Computed values

| formula | space group | case | expt. | method | remark | high-frequency dielectric constant |
|---|---|---|---|---|---|---|
| jamesonite Pb4FeSb6S14 | - | lattice parameters and atomic positions from r2SCAN+rVV10 | - | PBEsol+U | on the structure from r²SCAN+rVV10 | 12.8 |
| trigonal Ba3NiTa2O9 | P-3m1 | lattice parameters and atomic positions from r2SCAN+rVV10 | - | hybrid DFT (HSE06) | on the structure from r²SCAN+rVV10 | 4.36 |
| monoclinic SrGa2O4 | P21/c | - | - | HSEsol | - | 3.06 |
| zinc-blende AlP | - | - | electronic permittivity = 7.5 (zinc-blende) | r²SCAN0 | - | 6.82 |
| CaCuP2O7 | P21/c | - | - | BLYP | - | 3.52 |
| α-NbO2 | I41/a | - | electronic permittivity = 7.2 (low-temperature phase (distorted rutile), in the basal plane, 298 K, IR reflectance oscillator fit) | RPBE | - | 11.6 |
| aragonite CaCO3 | Pnma | - | CaCO3 (R-3c): electronic permittivity = 2.63 (in the basal plane, infrared reflectance) | DFT (LDA) | - | 3.03 |
| double perovskite La2MgTiO6 | - | - | - | r²SCAN+D3 | - | 4.82 |
| Ag2Mo2O7 | P-1 | - | - | DFT-PBEsol | - | 6.59 |
| rock-salt SrSe | Fm-3m | - | electronic permittivity = 4.24 | HSE06+D3 | - | 4.75 |
| rock-salt CaSe | - | - | electronic permittivity = 5.04 (rock-salt) | r²SCAN+rVV10 | - | 5.13 |
| kotoite (Mg3(BO3)2) | - | - | - | DFT (LDA) | - | 2.93 |